DFT results

Within DFT-PBEsol, molybdenum is found to have a volume of 15.4 Å³/atom. In experiments on it, the volume is 15.57 Å³/atom (diffraction).